DFT results

Calculations on ZrNbRu2Si2 (space group Pm) with r2SCAN yield a cell volume per atom of 15.3 Å3/atom.
Calculations on Pb2BiTaO6 (space group P4/mmm) with PBE yield a cell volume per atom of 15.7 Å3/atom.
With r2SCAN, we obtain for Ba2BiTaO6 (space group P4/mmm) a cell volume per atom of 15.8 Å3/atom.
Calculations on CuIn (space group P4/mmm) (Cmmm symmetry prior to relaxation) with PBE yield a cell volume per atom of 17.8 Å3/atom.
With r2SCAN, we obtain for rock-salt CaS (space group Fm-3m) a cell volume per atom of 23.1 Å3/atom. As measured, it has a volume of 23.03 Å³/atom (diffraction).
Calculations on CeRh2As2 (space group P4/nmm) with PBE yield a cell volume per atom of 18.3 Å3/atom.
With PET-OMAD-S (machine-learned potential), we obtain for Pb9Si (space group R3m) a cell volume per atom of 39.0 Å3/atom.
Calculations on Fe3C (space group Pnma) (-1.6% biaxial strain in the (001) plane) with PET-OMat-S (machine-learned potential) yield a cell volume per atom of 9.2 Å3/atom. When unstrained Fe3C (Pnma) is measured, the volume is 9.66 Å³/atom (20 K, diffraction).
With MACE-MPA-0 (machine-learned potential), we obtain for Y2Sc2AlInP6 (space group P2/m) a cell volume per atom of 20.4 Å3/atom.
With GFN1-xTB (tight binding), we obtain for Ga5AlAs6 (space group P3m1) ((0001) in-plane biaxial strain of +1.2%) a cell volume per atom of 24.1 Å3/atom.
Calculations on Nb4TaVC2N4 (space group Cm) (+1% uniaxial strain along [100]) with PBEsol yield a cell volume per atom of 10.5 Å3/atom.
Calculations on AlGaN2 (space group P4/mmm) with r2SCAN yield a cell volume per atom of 8.8 Å3/atom.
With LDA, we obtain for tetragonal bismuth oxybromide (space group P4/nmm) (+1.5% strain applied along the [100] axis) a cell volume per atom of 19.8 Å3/atom. Experiment gives unstrained BiOBr (P4/nmm) a volume of 20.64 Å³/atom (diffraction).
With PBEsol, we obtain for Cu3TeS3Cl (space group R3m) a cell volume per atom of 19.4 Å3/atom. Experimentally, it has a volume of 20.25 Å³/atom (diffraction).
With PBEsol, we obtain for ordered AlSb0.5As0.5 (space group F-43m) a cell volume per atom of 26.1 Å3/atom.
With GFN1-xTB (tight binding), we obtain for SnSi5Ge6 (space group C2) ((010) in-plane biaxial strain of -1%) a cell volume per atom of 23.5 Å3/atom.